DFT results

At the DFT (PBEsol) level, AlCV₂ MAX phase [No. 194] (at 3 GPa) shows a unit cell dimension a of 2.863 Å, a lattice parameter c of 12.96 Å, a volumetric mass density of 5.085 g/cm3, an average nearest-neighbor distance of 2.167 Å, a minimum first-shell distance around V of 1.991 Å and a maximum distance from V to its first-shell neighbors of 1.991 Å. In the lab, AlCV2 (P63/mmc) at ambient pressure shows a = 2.918 Å (powder, X-ray diffraction) and a density of 4.81 g/cm³ (polycrystal).